Calculated properties

With DFT (PBEsol), we obtain for La3Au2Ga2 [C2/m] a volume of 25.6 Å^3/atom. With rVV10, we obtain for C6H5ClN2O2 [Pc] (at 1.5 GPa) a volume of 9.7 Å^3/atom. As measured, C6H5ClN2O2 (Pc) at ambient pressure has a volume of 11.31 Å³/atom (293 K, diffraction). Calculations on Ca3GeO [Imma] with r2SCAN meta-GGA yield a volume of 20.9 Å^3/atom. In the lab, Ca3GeO (Pm-3m) shows a volume of 21.14 Å³/atom (diffraction). Calculations on FeAuSb4 [P2/m] with r2SCAN meta-GGA yield a volume of 22.9 Å^3/atom. With DFT (PBEsol), we obtain for A15 Nb3Sn [Pm-3n] a volume of 18.1 Å^3/atom. When Nb3Sn (Pm-3n) is measured, the volume is 18.33 Å³/atom (diffraction). Calculations on Na2FeH4 [I4/mmm] with DFT-LDA yield a volume of 8.8 Å^3/atom. With r²SCAN+D4, we obtain for Cd3Be5S4Se4 [P3m1] (P = 16 GPa) a volume of 16.4 Å^3/atom. Calculations on MgZnO2 [C2/m] with SevenNet-0 (machine-learned potential) yield a volume of 9.9 Å^3/atom. Calculations on Zr2S3 [C2/m] with GFN1-xTB (tight binding) yield a volume of 21.9 Å^3/atom. With DFT-LDA, we obtain for Al4GeSb2Se [I-42m] a volume of 25.7 Å^3/atom. Calculations on BaTi2AlO6 [Cm] (uniaxial [001] strain of +1%) with DFT (PBEsol) yield a volume of 11.1 Å^3/atom. Calculations on La4ScGa3O12 [P-1] with r2SCAN meta-GGA yield a volume of 12.2 Å^3/atom.